Calculated properties

Within Boltzmann equation in the hybrid HSE06, SrPbLa2Ni2Ru2O12 (R3) (temperature: 300) (remark: without scattering by spins) is found to have a HSE06-BTE ⟨κ$_{l}$⟩ at 300 K of 1.10 W/m·K, a lattice thermal conductivity along the least conductive direction at 300 K (BTE, HSE06) of 1.03 W/m·K and a HSE06 Boltzmann-transport lattice thermal conductivity anisotropy (highest/lowest direction) at 300 K of 1.10.
Be3 Co1 S4 (I$\bar{4}$2m) (temperature: 300) was studied in Boltzmann equation in the hybrid HSE06 (remark: without scattering by spins), where its HSE06-BTE ⟨κ$_{l}$⟩ at 300 K equals 46.45 W/m·K, its lattice thermal conductivity along the least conductive direction at 300 K (BTE, HSE06) equals 42.99 W/m·K and its HSE06 Boltzmann-transport lattice thermal conductivity anisotropy (highest/lowest direction) at 300 K equals 1.12.
Within Boltzmann equation in the hybrid HSE06, Al1 As2 Ge2 Li1 Si5 (P3m1) (temperature: 300) is found to have a HSE06-BTE ⟨κ$_{l}$⟩ at 300 K of 24.47 W/m·K, a lowest principal lattice thermal conductivity κ$_{lat}$ at T = 300 K with the HSE06 hybrid functional of 3.57 W/m·K, a ratio of the largest to the smallest principal lattice thermal conductivity at 300 K calculated with the HSE06 hybrid functional of 9.8, a mean relative phonon linewidth at 300 K (HSE06) of 0.6 % and a relative coherence contribution to the lattice thermal conductivity at 300 K (BTE, HSE06) of 0.48 %.
As5 Bi3 Cd1 Ge3 O24 (P3) (temperature: 300) was studied in Boltzmann equation in the hybrid HSE06, where its HSE06-BTE ⟨κ$_{l}$⟩ at 300 K equals 5.53 W/m·K, its lattice thermal conductivity along the least conductive direction at 300 K (BTE, HSE06) equals 2.58 W/m·K, its HSE06 Boltzmann-transport lattice thermal conductivity anisotropy (highest/lowest direction) at 300 K equals 2.72, its avg. phonon linewidth/frequency (300 K, BTE, HSE06) equals 1.23 % and its relative coherence contribution to the lattice thermal conductivity at 300 K (BTE, HSE06) equals 9.62 %.
β-yttrium disilicate (temperature: 300) was studied in Boltzmann equation in the hybrid HSE06, where its HSE06-BTE ⟨κ$_{l}$⟩ at 300 K equals 9.41 W/m·K, its lattice thermal conductivity along the least conductive direction at 300 K (BTE, HSE06) equals 7.25 W/m·K, its HSE06 Boltzmann-transport lattice thermal conductivity anisotropy (highest/lowest direction) at 300 K equals 1.58, its avg. phonon linewidth/frequency (300 K, BTE, HSE06) equals 1.60 % and its relative coherence contribution to the lattice thermal conductivity at 300 K (BTE, HSE06) equals 3.03 %. Experimentally, it has a thermal conductivity of 6.3 W/(m K) (polycrystal, 295 K, steady-state thermoreflectance).
Within Boltzmann equation in the hybrid HSE06, AlTaO4 (I41md) (temperature: 300) is found to have a HSE06-BTE ⟨κ$_{l}$⟩ at 300 K of 10.85 W/m·K, a lowest principal lattice thermal conductivity κ$_{lat}$ at T = 300 K with the HSE06 hybrid functional of 10.6 W/m·K, a HSE06 Boltzmann-transport lattice thermal conductivity anisotropy (highest/lowest direction) at 300 K of 1.03, an avg. phonon linewidth/frequency (300 K, BTE, HSE06) of 1.93 % and a relative coherence contribution to the lattice thermal conductivity at 300 K (BTE, HSE06) of 4.50 %. Measurements on AlTaO4 (C2/m) find a thermal conductivity of 3.9 W/(m K) (polycrystal, 94.5% dense, 298 K, laser flash with DSC heat capacity).
Within Boltzmann equation in the hybrid HSE06, alpha-vanadyl sulfate (P4/n) (temperature: 300) (remark: without scattering by spins) is found to have a HSE06-BTE ⟨κ$_{l}$⟩ at 300 K of 4.76 W/m·K, a lattice thermal conductivity along the least conductive direction at 300 K (BTE, HSE06) of 1.39 W/m·K and a HSE06 Boltzmann-transport lattice thermal conductivity anisotropy (highest/lowest direction) at 300 K of 4.63.
Within Boltzmann equation in the hybrid HSE06, Li$_{2}$O (lithium oxide) (I4$_{1}$/amd) (temperature: 300, grain: 20) is found to have a HSE06-BTE ⟨κ$_{l}$⟩ at 300 K of 19.56 W/m·K, a lattice thermal conductivity along the least conductive direction at 300 K (BTE, HSE06) of 13.16 W/m·K, a HSE06 Boltzmann-transport lattice thermal conductivity anisotropy (highest/lowest direction) at 300 K of 1.73, an avg. phonon linewidth/frequency (300 K, BTE, HSE06) of 1.66 %, a relative coherence contribution to the lattice thermal conductivity at 300 K (BTE, HSE06) of 3.58 % and an orientation-averaged phonon thermal conductivity at 300 K for a crystallite size of 20 nm, calculated with the HSE06 hybrid functional of 10.5 W/m·K.
Al1 Ga1 Ge1 Hg1 P4 (P2$_{1}$) (temperature: 300, grain: 50) was studied in Boltzmann equation in the hybrid HSE06, where its HSE06-BTE ⟨κ$_{l}$⟩ at 300 K equals 10.87 W/m·K, its avg. phonon linewidth/frequency (300 K, BTE, HSE06) equals 0.71 %, its relative coherence contribution to the lattice thermal conductivity at 300 K (BTE, HSE06) equals 0.75 % and its orientation-averaged phonon thermal conductivity at 300 K for a crystallite size of 50 nm, calculated with the HSE06 hybrid functional equals 2.5 W/m·K.
Sc3TaO7 (Cm) (temperature: 300) was studied in Boltzmann equation in the hybrid HSE06, where its HSE06-BTE ⟨κ$_{l}$⟩ at 300 K equals 2.85 W/m·K, its mean relative phonon linewidth at 300 K (HSE06) equals 7.4 % and its relative coherence contribution to the lattice thermal conductivity at 300 K (BTE, HSE06) equals 21.06 %.
Within Boltzmann equation in the hybrid HSE06, Cu1 In1 S1 Se1 (Pmm2) (temperature: 300) is found to have a HSE06-BTE ⟨κ$_{l}$⟩ at 300 K of 8.03 W/m·K, a lattice thermal conductivity along the least conductive direction at 300 K (BTE, HSE06) of 6.68 W/m·K, a HSE06 Boltzmann-transport lattice thermal conductivity anisotropy (highest/lowest direction) at 300 K of 1.34, a mean relative phonon linewidth at 300 K (HSE06) of 2.7 % and a relative coherence contribution to the lattice thermal conductivity at 300 K (BTE, HSE06) of 0.66 %.
CaB$_{2}$O$_{4}$ (calcium metaborate) (C2/c) (temperature: 300) was studied in Boltzmann equation in the hybrid HSE06, where its HSE06-BTE ⟨κ$_{l}$⟩ at 300 K equals 4.96 W/m·K, its lowest principal lattice thermal conductivity κ$_{lat}$ at T = 300 K with the HSE06 hybrid functional equals 2.38 W/m·K, its ratio of the largest to the smallest principal lattice thermal conductivity at 300 K calculated with the HSE06 hybrid functional equals 3.7, its mean relative phonon linewidth at 300 K (HSE06) equals 4.1 % and its relative coherence contribution to the lattice thermal conductivity at 300 K (BTE, HSE06) equals 8.35 %.